Si2CGe (Pmm2) by r2SCAN+rVV10 => mean density of states in a window of roughly ±0.2 eV centred on E_F 0.068 states/eV per atom
NaAgSe (P4/nmm), +1.5% biaxial strain in the (001) plane by LDA => elastic strain energy 1.761 meV atom⁻¹, mean in-plane normal stress in the tension-positive convention 0.982 GPa
ordered Si0.125Ge0.875 (P-43m), under biaxial strain of +0.8% in the (111) plane by Tersoff (force field) (remark: without LO-TO splitting) => highest phonon wavenumber at q = 0 (without LO–TO splitting) 408 cm⁻¹
InAl2As2Bi (P3m1) by PBEsol (remark: without LO-TO splitting) => highest phonon wavenumber at q = 0 (without LO–TO splitting) 328 cm⁻¹
β-Sn3N4 (P63/m) by MACE-MPA-0+D3(BJ) (machine-learned potential) => second-order elastic constant C44 26.59 GPa, ν_VRH 0.381, hardness (Vickers, empirical estimate) 5.456 GPa, speed of sound (longitudinal, polycrystalline) 5.676 km/s, speed of sound (shear waves, polycrystal) 2.490 km/s, Debye temperature from elastic constants 327.0 K; vs experimental value: Sn3N4 (Fd-3m): Vickers hardness 11 GPa (load 1 N)
Cs2Zn3ZrF12 (R-3m) by PET-OMat-S (machine-learned potential) => softest optical mode frequency at q = 0 (negative if unstable) 28.21 cm⁻¹
ordered Zr0.5Ti0.5Se2 (P2/m), under biaxial strain of +1.5% in the (100) plane by r2SCAN+D3(BJ) => unit-cell parameter a 6.035 angstrom, unit-cell edge length b 3.725 angstrom, c 6.456 angstrom, theoretical density 5.205 g/cm3, avg. NN distance r_NN 2.601 angstrom, minimum first-shell coordination distance d_min of Ti 2.584 angstrom
Fe3Au (Pm-3m) by EAM (force field) => Voigt–Reuss–Hill shear modulus 40.82 GPa, Young's modulus (Voigt–Reuss–Hill average) 111.0 GPa, second-order elastic constant C11 156.1 GPa, second-order elastic constant C12 118.5 GPa, second-order elastic constant C44 68.08 GPa, ν_VRH 0.359
TiTaO4 (Cmmm) by optB88-vdW => magnetization M 0.1 μ_B/atom
SiC (P3m1) by PBEsol (remark: doubtful: it includes the strain energy of another functional's geometry) => energy per atom referenced to the P63mc structure 1.00 meV atom⁻¹
SnPb3O4 (I4mm), under biaxial strain of -1.2% in the (001) plane by rev-vdW-DF2 => unit-cell parameter a 5.560 angstrom, c 10.18 angstrom, theoretical density 8.488 g/cm3, avg. NN distance r_NN 2.255 angstrom, minimum first-shell coordination distance d_min of O 2.205 angstrom, maximum distance from O to its first-shell neighbors 2.341 angstrom
Ac3Ge (P63/mmc) by r²SCAN => calculated E_gap 0.0 eV